{"formula": "2H-CuAlO2", "sg": "P63/mmc", "xc": "PET-OMat-S (machine-learned potential)", "volume [Å³ per atom]": 10.2, "measured": "volume = 9.99 Å³/atom (diffraction)"}
{"formula": "γ-titanium aluminide", "case": "at 15 GPa", "xc": "r2SCAN meta-GGA", "volume [Å³ per atom]": 14.5}
{"formula": "ordered In0.5Al0.5N", "sg": "P3m1, trigonal", "case": "biaxially strained by -1.6% in the (0001) plane", "xc": "SevenNet-l3i5 (machine-learned potential)", "volume [Å³ per atom]": 13.0}
{"formula": "strontium diboride", "sg": "P6/mmm, hexagonal", "xc": "r2SCAN+D3(BJ)-ATM", "volume [Å³ per atom]": 13.8}